Calculated properties

According to r²SCAN, the (11-20) surface of NaTmS2 (R-3m) (3.9 Å film) has a maximum site-projected spin moment of 1.885 μ_B.

At the HSE level, AuCu3-type Pu3Ga (111) (slab thickness = 5.1 Å) (remark: not the ground state; doubtful: differences from other cells or methods may come from unequal k-meshes, smearings or other settings) shows a maximum site-projected spin moment of 5.273 μ_B.

According to HSE03, the (100) surface of KMnCl3 (P4/mbm) (6.9 Å film) (remark: not the ground state) has a maximum site-projected spin moment of 4.568 μ_B.

According to r²SCAN, a neutral Va_Al center in SrAlNbO5 (C2/c) (32-atom supercell) has a maximum site-projected spin moment of 0.736 μ_B.

According to HSE, a (001) film of HfTi2VO8 (about 10 Å thick (on the ordered crystal's own axes)) has a maximum site-projected spin moment of 0.842 μ_B.

According to r²SCAN, a film, in (010) orientation, of Sr2FeTaO6 (thickness ≈ 11 Å, S substituted for the outermost O) has a maximum site-projected spin moment of 4.015 μ_B.

At the r2SCAN+D3(BJ) level, a neutral Va_H center (site 2 of 3) in LiH3NI (P21) (48-atom supercell) (remark: doubtful) shows a maximum site-projected spin moment of 0.312 μ_B.

According to DFT-LDA, Rb2Mn3S4 (Ibam) (remark: not the ground state) has a maximum site-projected spin moment of 4.701 μ_B.

According to r²SCAN, Cs2UI6 (Fm-3m) has a maximum site-projected spin moment of 2.237 μ_B.

At the HSE level, Fe5Co3Pd2 (101) (P4/mmm) (slab thickness = 8.1 Å) (remark: doubtful: the result may have an error that comes from the set-up or the analysis) shows a maximum site-projected spin moment of 3.492 μ_B.

According to HISS, a free-standing 2D crystal of MoTlOI4 (C2) (layer count 3) (remark: not the ground state) has a maximum site-projected spin moment of 0.539 μ_B.

According to PBEsol+SOC, the (0001) surface of AmCl3 (P63/m) (8.2 Å film) has a maximum site-projected spin moment of 5.790 μ_B and a largest absolute orbital contribution to an atom's magnetic moment of 1.908 μ_B.

At the PBEsol+U level, Ge substituting for O in scheelite-type LuVO4 (I41/a) (1 in 16) (remark: doubtful: differences from other cells or methods may come from unequal k-meshes, smearings or other settings) shows a maximum site-projected spin moment of 1.827 μ_B.

At the r2SCAN+rVV10 level, Ni2SiO4 (Fd-3m) shows a maximum site-projected spin moment of 1.683 μ_B. Measurements on Ni2SiO4 (Pnma) find an ordered moment of 2.03 μB (for Ni, 2 K, neutron powder diffraction).

According to GGA-PBEsol, MnPtF6 (10-10) (R-3) (slab thickness = 7.6 Å) (remark: not the ground state) has a maximum site-projected spin moment of 3.823 μ_B.

At the DD-r2SCANH level, a neutral Ag-on-Cr antisite in Rb2AgCrCl6 (Fm-3m) (40-atom cell) shows a maximum site-projected spin moment of 3.133 μ_B.